Simulation summary

Within r²SCAN, tetragonal CrTiN (#129) is found to have a ρλ product along the least favorable axis of 398 ×10⁻¹⁶ Ω m².
Tl2RhBr6 (Fm-3m) was studied in r²SCAN+rVV10, where its Rh spin moment magnitude (with SOC) equals 0.38 μB and its total spin magnetic moment with spin-orbit coupling equals 0.85 μB per formula unit.
triclinic AuSnPSe₃ (#2) was studied in r²SCAN+rVV10, where its bulk elastic modulus equals 19 GPa.
Within r²SCAN+rVV10, orthorhombic NdTe₂Se (#63) is found to have a wavelength of the reflectance dip of 410 nm and a reflectivity at the dip wavelength of 24 %.
triclinic C₆H₁₁Cd₂Cl₅N₂O₃ (#2) was studied in r²SCAN+rVV10 shifted to the HSE06 gap, where its refractive index extrapolated to infinite wavelength equals 1.71, its optical permittivity ε_opt equals 2.93, its real part of the complex refractive index at 589 nm equals 1.74, its optical birefringence (λ → ∞) equals 0.088, its 589 nm birefringence equals 0.095 and its Abbe no. equals 41.
quadruple perovskite CaCu₃Mn₄O₁₂ (#204) was studied in r²SCAN, where its mean Cu spin moment together with the spin it induces in its surroundings equals 0.82 μB and its mean Mn spin moment together with the spin it induces in its surroundings equals 2.86 μB.
monoclinic AuSb₅ (#12) was studied in r²SCAN+rVV10, where its enthalpy of formation equals 0.0 eV atom⁻¹.
cubic V₆AlP (#200) was studied in r²SCAN, where its Bader volume averaged over V sites equals 11.9 Å3, its Bader volume averaged over Al sites equals 14.0 Å3 and its Bader volume averaged over P sites equals 17.7 Å3.
orthorhombic (NH₄)₂V(NH₃)Cl₅ (#62) was studied in HSE, where its maximum absolute local magnetic moment on V (atomic-sphere integration) equals 1.62 μB.
hexagonal YAuSi (#187) was studied in r²SCAN, where its cell volume per atom equals 21 A^3/atom. Measurements on YAuSi (P63mc) find a volume of 20.03 Å³/atom (diffraction).
Within r²SCAN, NbIr6Zn5 (Cmmm) is found to have an absorptive part ε2 of the interband dielectric function averaged from 800 to 2500 nm of 22.
tetragonal Sc₂Pt₄GaAl (#123) was studied in r²SCAN, where its interband ε2 at 3 eV equals 6.7 and its interband ε2 at 5 eV equals 9.8.